Formula	Space group	System	measured	Method	Remark	Result
MgNb2Ni3	P4/mmm	-1.6% biaxial strain in the (001) plane	-	r2SCAN meta-GGA	-	computed band-gap energy 0.00 eV
VTe2	P-3m1	-	-	HSE06 hybrid DFT	-	computed band-gap energy 0.00 eV
Fe8Co2InSn	I4/mmm	-	-	TM	-	net magnetization 1.93 Bohr magnetons per atom
Ni2AuGa	P4/mmm	(001) biaxial strain, ε = +2.4%	-	r2SCAN meta-GGA	-	wavenumber of the lowest-lying optical phonon at the Brillouin zone centre (negative if imaginary) 85.80 cm-1
Cd2Zn2STe2Se	Pm	-	-	HSE06 hybrid DFT	-	mean bond length at the Te site for 4-fold coordination 2.711 Å; mean bond length at the Se site for 4-fold coordination 2.611 Å
Zn3MoN4	Pmn21	-	volume 12.33 Å³/atom (295 K, diffraction)	vdW-DF-cx	-	volume 12.2 Å³/atom
V2Pd8NiRu	C2/m	+2.4% uniaxial strain along [010]	-	r2SCAN meta-GGA	-	longest Pd bond length in the first coordination shell 2.842 Å; average lateral strain -0.811 %
Cu2InAlO4	P2/m	-	-	MS0	-	electron effective mass m* 0.58 m_0
LaCoH6	R-3m	(0001) biaxial strain, ε = -1%	-	rMGGAC	-	computed band-gap energy 2.27 eV
La3Pt6Cu2Au	C2/m	-	-	DFT (PBEsol)	-	volume 18.2 Å³/atom
BaIrTe	P-6m2	-	-	DFT-LDA	-	computed band-gap energy 0.00 eV
InS	R-3m	+3% shear deformation between [11-20] and [0001]	-	rVV10	-	total energy per atom referenced to zero strain 0.738 meV atom⁻¹; tangential stress 0.285 GPa
Cs2PbZn2Te4	C2/m	-	-	r2SCAN meta-GGA	doubtful	electron effective mass m* 0.35 m_0
Cu2HgSnSe2Te2	C2	-	-	PET-OMAD-S (machine-learned potential)	-	isotropic shear modulus μ (Hill approximation) 17.90 GPa; isotropic Young's modulus in the Voigt–Reuss–Hill (VRH) scheme 48.30 GPa; polycrystalline Poisson's ratio ν (Hill average) 0.349; polycrystalline P-wave velocity 3.402 km/s; transverse elastic wave velocity in the polycrystal 1.638 km/s; elastic Debye temperature θ_D 183.3 K
ZnAl2B6	P6/mmm	-	-	PET-OMat-S (machine-learned potential)	-	formation energy 0.07 eV per atom
MgHg3SeTe3	R3m	(0001) biaxial strain, ε = +1.6%	-	DFT-LDA	-	total energy per atom referenced to zero strain 4.080 meV atom⁻¹; mean in-plane stress σ_∥ (positive = tensile) 1.244 GPa